Simulation summary

BaPdSeS [P2$_1$/m] by r²SCAN → density 5.411 g/cm^3, mean NN distance 2.605 Å, unit-cell parameter a 6.391 Å, length of lattice vector b 5.733 Å, lattice constant c 6.544 Å, β (conventional cell) 114.8 deg
RuCo4Al2Si3 [Amm2] by r²SCAN (remark: doubtful: it includes the strain energy of another functional's geometry) → alloy formation enthalpy from the Cmmm parent compounds RuCo$_4$Al$_5$ and RuCo$_4$Si$_5$ -84.41 meV/atom
Cu$_2$GeTe$_3$ [Cc], Ga on the Ge site, 1 in 6 by r²SCAN → DOS within ~0.4 eV of E$_F$ 0.234 states/eV per atom
WRh2Co, (100) film, about 8 Å thick ({0001} on the underlying hexagonal axes), with Ir for the outermost Co by r²SCAN (remark: doubtful) → work function Φ 5.34 eV
Al$_7$As$_5$Sb$_2$ [R3m], neutral missing Al atom (site 6 of 7), 42-atom cell, from the pure elements by GGA-PBEsol → formation energy E$_f$ 1.42 eV
YbBO3 [R-3c] by HSE (remark: 4f levels left out) → calculated largest energy gap near the Fermi level 7.238 eV, calculated energy gap between occupied and unoccupied states 7.238 eV
ZrGe (110) [Pnma], 3.4 Å film by HISS+SOC (remark: doubtful: it includes the strain energy of another functional's geometry) → surface energy σ 1.68 J m-2
Y8CP3Se3 [R-3m], neutral C interstitial, 30-atom cell by GGA-PBEsol → DOS within ~0.4 eV of E$_F$ 0.425 states/eV per atom
V$_6$GaN [R-3] by PBEsol+DMFT → highest long-lived on-site d-electron moment in the paramagnetic (PM) phase 0.270 Bohr magnetons, maximum equal-time d-shell moment 1.894 Bohr magnetons, effective mass enhancement 1.385
MnPd$_2$O$_6$ [P-31m] by rVV10 → hole conductivity effective mass (directional harmonic mean) 3.141 m_e, arithmetic mean of the Voigt and Reuss shear moduli 45.47 GPa, E$_{Hill}$ 113.7 GPa, elastic stiffness coefficient c$_{11}$ 308.1 GPa, elastic stiffness coefficient c$_{12}$ 78.40 GPa, elastic stiffness coefficient c$_{13}$ 27.56 GPa
Ba$_2$Ag$_3$GaAl$_4$ [C222], Sr on the Ba site, 1 in 6 by r²SCAN+D3(BJ) → DOS within ~0.4 eV of E$_F$ 0.505 states/eV per atom
wolframite-type InVO4 [P2/c] by PET-MAD-S 1.6+D3(BJ) (machine-learned potential) → average volume per atom 10.9 Å³/atom [measured: InVO4 (Cmcm): volume 13.53 Å³/atom (diffraction)]
NiAgCu$_2$Al$_6$ (010) [Cm], 6.2 Å film by GGA-PBEsol → surface energy σ 1.27 J m-2
chalcopyrite-type ZnGeP$_2$, Ni on the Zn site, 1 in 8 by SevenNet-0+D3(BJ) (machine-learned potential) → substitutional energy 0.15 eV
SrLaAu$_3$ (001) [Cmcm], 4.6 Å film by HSEsol → calculated band gap 0.00 eV
NaCuF3 [Pnma], (100) surface, 11.1 Å film by GGA-PBEsol (remark: doubtful) → work function Φ 6.14 eV
WVO4 [Pbcn] by WC (remark: not the ground state) → net magnetic moment μ 0.36 μB/atom
V$_5$MoFe$_2$ [I4/mmm] by MACE-MPA-0 (machine-learned potential) → arithmetic mean of the Voigt and Reuss shear moduli 80.61 GPa, E$_{Hill}$ 215.7 GPa, elastic stiffness coefficient c$_{11}$ 332.6 GPa, elastic stiffness coefficient c$_{12}$ 156.8 GPa, elastic stiffness coefficient c$_{13}$ 165.7 GPa, elastic stiffness coefficient c$_{33}$ 360.6 GPa
Cd2Zn5S6Se [R3m], neutral Zn vacancy (site 2 of 5), 42-atom cell by LDA (remark: doubtful: the moment doesn't fit the electron count, so bands are partly filled on this k-mesh) → net μ$_{spin}$ per cell 1.177 Bohr magnetons, largest local spin magnetic moment μ$_{spin}$ 0.280 Bohr magnetons
Cs3NaLa2Ru2O12 [P-4m2] by GGA-PBEsol → average volume per atom 15.6 Å³/atom
Re2STe3 [P-1] by rVV10 (remark: without LO-TO splitting) → highest optical phonon frequency at Γ 397 cm⁻¹
TaS$_2$ [R-3m] by r²SCAN+D3(BJ) → DOS within ~0.4 eV of E$_F$ 0.437 states/eV per atom
CsTlO$_2$ (11-20) [R-3m], 3.5 Å film by GGA-PBEsol → ionization potential (IP) 4.25 eV
Nb$_4$AuZnC$_2$ [P-6m2], neutral native C interstitial, 32-atom cell, from the pure elements by r²SCAN → formation energy E$_f$ 1.08 eV
Co2NiAl [I-4m2], (100) surface, 3.6 Å film by PBEsol+SOC → work function Φ 4.65 eV
La$_3$Ag$_4$Sn$_2$Ge$_2$ (110) [C2/m], 12.9 Å film by HSEsol (remark: doubtful: it includes the strain energy of another functional's geometry) → surface energy σ 1.20 J m-2
MoNi$_5$ [Cmmm] by GGA-PBEsol → bulk modulus K 244 GPa
Tl$_2$MnSnCl$_6$ (10-10) [R-3], 8.6 Å film by r²SCAN (remark: not the ground state) → net magnetic moment μ 0.50 μB/atom
NiAs-type TiSe (11-20), 8.4 Å film by GGA-PBEsol → work function Φ 3.81 eV
V2TaMoS8 [Imm2] by r²SCAN+D3(BJ) (remark: doubtful: it includes the strain energy of another functional's geometry) → formation energy per atom -1.12 eV per atom
LiMgBN$_2$ [I-4m2] by r²SCAN → formation energy per atom -1.08 eV per atom
Zr$_2$Fe$_3$Ge [P6$_3$/mmc], neutral missing Zr atom, 36-atom cell by r²SCAN → DOS within ~0.4 eV of E$_F$ 0.560 states/eV per atom, spin polarization P close to the Fermi level -16.27 %, net μ$_{spin}$ per cell 29.69 Bohr magnetons, largest local spin magnetic moment μ$_{spin}$ 2.413 Bohr magnetons